DFT results

[PBEsol+DMFT] YCrF₆ in R-3, constrained to the BiCrF₆ lattice: theoretical bandgap = 4.7 eV
[HSE] CaPb₂WO₆ in C2/m: theoretical bandgap = 3.0 eV
[HSE12s] CsNaPdH₂ in I4mm: theoretical bandgap = 0.8 eV
[RS-DDH] δ-GaSe in P6₃mc, -1% [11-20] uniaxial strain: theoretical bandgap = 2.0 eV; vs experiment: GaSe (P63mc): band gap = 2.3 eV (film, 3 layers, 77 K, scanning tunnelling spectroscopy)
[HSE] RhAl₃ in Cmcm, constrained to the AgAl₃ lattice: theoretical bandgap = 0.0 eV
[GGA-PBEsol] TiHfCN in Pmm2: theoretical bandgap = 0.0 eV
[r²SCAN] LaNiBi in F-43m, +1.2% shear strain between [001] and [110]: theoretical bandgap = 0.5 eV
[GW (G0W0 from r2SCAN)] K₂FBr in R-3m: theoretical bandgap = 7.1 eV
[HSE] MgZrN₂ in R-3m, -3% equibiaxial strain in (0001): theoretical bandgap = 1.7 eV
[optPBE-vdW] ordered TiSi₀.₅Ge₁.₅ in P3m1: theoretical bandgap = 0.2 eV
[optB88-vdW] AgAuIn₂ in Amm2, constrained to the AgZnIn₂ lattice: theoretical bandgap = 0.0 eV
[HISS+SOC] NaTlSSe in I2₁2₁2₁: theoretical bandgap = 2.1 eV
[r²SCAN] FeRu3Al4 in P4/mmm: theoretical bandgap = 0.0 eV
[LDA] Ti₂ZrS₄Se₂ in P3m1: theoretical bandgap = 0.0 eV
[RS-DDH] N₂S₃O₂ in C2/c: theoretical bandgap = 3.0 eV
[DD-r2SCANH] Cs₂RbRhF₆ in R-3: theoretical bandgap = 8.1 eV
[HSE] ordered Sr₀.₅Ca₀.₅Al₀.₅Ga₀.₅ in F-43m: theoretical bandgap = 0.0 eV
[HSE] Mg₃Zn₃S₂Te₃Se in Cm: theoretical bandgap = 2.4 eV
[r2SCAN+rVV10] B₄P₃Sb in P3m1, +1% [1-100] uniaxial strain (remark: doubtful: the gap is so narrow that the bands may be crossed or inverted): theoretical bandgap = 0.0 eV
[HSE] LiAuAs₂ in C2/m, constrained to the LiAuP₂ lattice: theoretical bandgap = 0.7 eV
[HSE] C54-TiSi₂, -1.6% equibiaxial strain in (100): theoretical bandgap = 0.0 eV; vs experiment: unstrained TiSi2 (Fddd): band gap = 0 eV (a metal, no gap)
[r²SCAN] RbZnGaBr₆ in P312, constrained to the RbZnInBr₆ lattice: theoretical bandgap = 2.9 eV
[HSE] SnPb₄SeTe₄ in C2/m, -1% [001] uniaxial strain: theoretical bandgap = 0.7 eV
[HSE] HfNb₂Mo₃N₆ in P312: theoretical bandgap = 0.0 eV